Calculated properties

tetragonal La2CoO4 [I4/mmm] was studied in r²SCAN, where its density ρ equals 7.059 g cm⁻³, its mean NN distance equals 2.147 Å, its cell length a equals 3.839 Å, its lattice parameter c equals 12.79 Å and its mean Co-site bond distance (CN = 4) equals 1.919 Å.
C14H10Sb4 [P-1] was studied in r2SCAN+D3(BJ) (remark: doubtful: the k-mesh, or the interpolation on it, may be too coarse), where its density ρ equals 3.100 g cm⁻³, its mean NN distance equals 1.279 Å, its cell length a equals 6.137 Å, its lattice parameter b equals 7.725 Å, its lattice parameter c equals 8.030 Å and its mean Sb-site bond distance (CN = 2) equals 2.442 Å.
Within r²SCAN, MgTiPt4Ga2 [Amm2] is found to have a density ρ of 13.33 g cm⁻³, a mean NN distance of 2.604 Å, a cell length a of 7.187 Å, a lattice parameter b of 2.925 Å, a lattice parameter c of 11.75 Å and a mean Ti-site bond distance (CN = 13) of 2.845 Å.
GaAlSe2 [P-6m2] was studied in r2SCAN+D3(BJ), where its density ρ equals 4.284 g cm⁻³, its mean NN distance equals 2.443 Å, its cell length a equals 3.747 Å, its lattice parameter c equals 16.23 Å and its mean Se-site bond distance (CN = 3) equals 2.449 Å.
La4Pd5In [P4/mmm] was studied in r²SCAN, where its density ρ equals 8.582 g cm⁻³, its mean NN distance equals 3.070 Å, its cell length a equals 3.595 Å, its lattice parameter c equals 18.01 Å and its mean La-site bond distance (CN = 8) equals 3.170 Å.
TlNaZn3O4 [Cm] was studied in r²SCAN, where its density ρ equals 6.493 g cm⁻³, its mean NN distance equals 2.052 Å, its cell length a equals 11.96 Å, its lattice parameter b equals 3.421 Å, its lattice parameter c equals 8.389 Å and its cell angle beta (conventional cell) equals 133.4 deg.
Within rev-vdW-DF2, SnMo2Se4Te2 [P3m1] is found to have a density ρ of 6.682 g cm⁻³, a mean NN distance of 2.682 Å, a cell length a of 3.528 Å, a lattice parameter c of 20.33 Å and a mean Sn-site bond distance (CN = 6) of 2.721 Å.
Au2SnBi [Amm2] was studied in r²SCAN, where its density ρ equals 12.21 g cm⁻³ and its mean NN distance equals 2.848 Å.
Ni8N [Fm-3m] (+1% uniaxial strain along [001]) was studied in PBEsol, where its density ρ equals 8.880 g cm⁻³, its mean NN distance equals 1.983 Å, its shortest N–neighbor distance in the first coordination shell equals 1.830 Å, its longest center-to-vertex distance in the N coordination polyhedron equals 1.839 Å and its mean ε_trans equals -0.370 %.
Sc4IrAg2Zn [R-3m] was studied in r²SCAN, where its density ρ equals 7.264 g cm⁻³, its mean NN distance equals 2.826 Å, its cell length a equals 4.727 Å, its lattice parameter c equals 23.14 Å and its mean Ag-site bond distance (CN = 14) equals 3.090 Å.
Within HSE06+D3, C8H6Se2 [P21/c] is found to have a density ρ of 2.125 g cm⁻³, a mean NN distance of 1.214 Å, a cell length a of 9.206 Å, a lattice parameter b of 5.899 Å, a lattice parameter c of 8.081 Å and a cell angle beta (conventional cell) of 112.2 deg.
Cu2SiSe3 [Cc] was studied in r²SCAN, where its density ρ equals 5.248 g cm⁻³, its mean NN distance equals 2.322 Å, its cell length a equals 6.677 Å, its lattice parameter b equals 11.73 Å, its lattice parameter c equals 6.679 Å and its cell angle beta (conventional cell) equals 108.5 deg. Measurements on Cu2SiSe3 (Cc) find a density of 5.15 g/cm³ (β, monoclinic) and a = 6.669, b = 11.797, c = 6.633 Å (single crystal, single-crystal X-ray diffraction, on the paper's own axes).